Computed values

r2SCAN+SOC predicts that GaLa3Zn2 (P4/mmm) has a calculated bandgap energy of 0.0 eV. DD-RSH-CAM gives AlInN4Y2 (P3m1) a calculated bandgap energy of 2.2 eV. HSE06 hybrid DFT predicts that InScY (P4/nmm) has a calculated bandgap energy of 0.0 eV. HSE06 hybrid DFT gives Ir2TaV (I-4m2) (on the lattice of TaCoIr2) a calculated bandgap energy of 0.0 eV. optB86b-vdW predicts that As4O2S2SeTe (Cm) has a calculated bandgap energy of 0.8 eV. LDA+SOC predicts that 1T-palladium ditelluride (+1% uniaxial strain along [11-20]) has a calculated bandgap energy of 0.0 eV. As measured, unstrained PdTe2 (P-3m1) has a band gap of 0 eV (a metal, no gap). PBEsol+D3(BJ) predicts that F6MgZn2 (P-31m) (at 4 GPa) has a calculated bandgap energy of 4.5 eV. PBEsol+DMFT gives Mo2O3 (R-3c) a calculated bandgap energy of 0.0 eV. r2SCAN meta-GGA predicts that NbPd4Ti (Cmmm) has a calculated bandgap energy of 0.0 eV. HSE06 hybrid DFT predicts that Al5As3Bi3In (P3m1) has a calculated bandgap energy of 0.2 eV. TASK predicts that Sr2YAgSe4 (P2/m) has a calculated bandgap energy of 1.8 eV. r2SCAN meta-GGA predicts that AuPdSb2 (P-3m1) has a calculated bandgap energy of 0.0 eV. HSE06 hybrid DFT gives Ba2BiRb2Sb (P-4m2) a calculated bandgap energy of 1.3 eV. HSE06 hybrid DFT predicts that stannite Cu2ZnGeS4 (I-42m) has a calculated bandgap energy of 1.7 eV. In experiments on it, the band gap is 2.25 eV (stannite, 300 K, direct). DFT-LDA gives C3Mo4V2 (P31m) a calculated bandgap energy of 0.0 eV. LC-ωPBE predicts that Ga3Al4As7 (I-4m2) has a calculated bandgap energy of 6.1 eV. M08-SO gives Na3InP2O8 (C2/m) a calculated bandgap energy of 8.4 eV. DFT-LDA predicts that W2SO5 (P4mm) has a calculated bandgap energy of 0.4 eV. DFT (PBEsol) predicts that CSiW2 (Imm2) has a calculated bandgap energy of 0.0 eV. HISS+SOC predicts that ZrSiO4 (zirconium orthosilicate) (P4/nbm) has a calculated bandgap energy of 6.0 eV. In the lab, ZrSiO4 (phase not stated) shows a band gap of 6.5 eV (approximate). r2SCAN+rVV10 gives C2Y3 (R-3m) a calculated bandgap energy of 0.0 eV. HSE03 predicts that Sn2GePb5 (Cmm2) has a calculated bandgap energy of 0.0 eV. TPSS gives BaC3Ca2N6 (C2/m) a calculated bandgap energy of 3.8 eV. HSEsol predicts that YVO4 (I41/amd) (+1% uniaxial strain along [001]) has a calculated bandgap energy of 4.3 eV. In experiments on unstrained YVO4 (zircon, I41/amd), the band gap is 3.8 eV (single crystal, optical absorption and reflectance).